Calculated properties

## SnSi2 in I4/mmm
PBEsol results
formation energy: 0.30 eV per atom

## ordered PtSi0.25Ge0.75 in R3
AM05 results
density of states at the Fermi level: 0.241 states/eV per atom

## rock-salt AgCl in Fm-3m, +1.6% uniaxial strain along [001], other dimensions held
PBE results
mean distance to the nearest neighbour: 2.803 Å
shortest distance from Ag to its first shell of neighbours: 2.803 Å
longest distance from Ag to its first shell of neighbours: 2.848 Å

## OsSbSe in P21/c, +1.6% biaxial strain in the (001) plane
PBEsol results
volume: 20.2 Å³ per atom

## SrAl2HfO6 in Imm2
GW (G₀W₀@PBE) results
theoretical band gap: 5.99 eV

## LaScO3 in P3m1
PBEsol results
hole mass (harmonic mean over directions): 1.960 m_e

## LiC in Immm
PBE results
lattice constant a: 3.631 Å
lattice constant b: 4.846 Å
lattice constant c: 5.385 Å
density: 1.328 g/cm³
mean distance to the nearest neighbour: 1.732 Å
shortest distance from Li to its first shell of neighbours: 2.206 Å
experimental value: a = 3.652, b = 4.831, c = 5.434 Å (diffraction, on the paper's own axes), density = 1.31 g/cm³ (orthorhombic, X-ray)

## In3Cu5O4 in C2/m
PBE results
density of states within about 0.4 eV of the Fermi level: 0.190 states/eV per atom
shear modulus (Hill average): 7.44 GPa
Young's modulus (Hill average): 21.20 GPa

## Mg2ZrSnO6 in P4/mmm
LDA results
bulk modulus: 178 GPa

## BiSb3Pb4O14 in R-3m
PW91 results
remark: doubtful: it includes the strain energy of another functional's geometry
formation energy: -0.88 eV per atom

## CoPbH3 in Cmcm, at 4 GPa
vdW-DF results
density of states within about 0.2 eV of the Fermi level: 0.414 states/eV per atom

## ordered In0.2Ga0.8As in I-4m2
SevenNet-l3i5 (machine-learned potential) results
lowest optical phonon at the zone centre (negative if imaginary): 49.57 cm⁻¹

## ZrSi3O8 in C2
PBE results
theoretical smallest direct gap: 5.447 eV

## hexagonal-diamond Ge in P63/mmc, +2.4% shear strain between [11-20] and [0001]
PBE results
lowest optical phonon at the zone centre (negative if imaginary): 51.95 cm⁻¹

## ordered Si1.5Ge0.5C in I-4m2
LDA results
lowest optical phonon at the zone centre (negative if imaginary): 132.4 cm⁻¹

## InAl2NAs2 in Imm2
PET-OMat-S (machine-learned potential) results
volume: 20.2 Å³ per atom

## DyZrFeSn4 in Cmcm
PBE results
lattice constant a: 4.235 Å
lattice constant b: 35.43 Å
lattice constant c: 4.272 Å

## SrSi6N8 in Imm2
PBEsol results
longest distance from N to its first shell of neighbours: 1.766 Å

## wurtzite MgSe in P63mc
WC results
theoretical band gap: 2.26 eV
experimental value: MgSe (zinc blende, F-43m): band gap = 4.05 eV (300 K)

## AgCuCl2 in R3m
PBEsol results
remark: without LO-TO splitting
highest zone-center phonon: 263 cm⁻¹

## ordered In0.5Ga0.5N in P3m1
PET-OMAD-S (machine-learned potential) results
volume: 13.4 Å³ per atom

## In3AlN4 in P3m1
SevenNet-0 (machine-learned potential) results
formation energy: -0.24 eV per atom

## Mg5HgO6 in P2/m
HSE06@PBE results
theoretical band gap: 2.84 eV

## Ge2ZrSnO6 in R3m
revTPSS results
volume: 14.0 Å³ per atom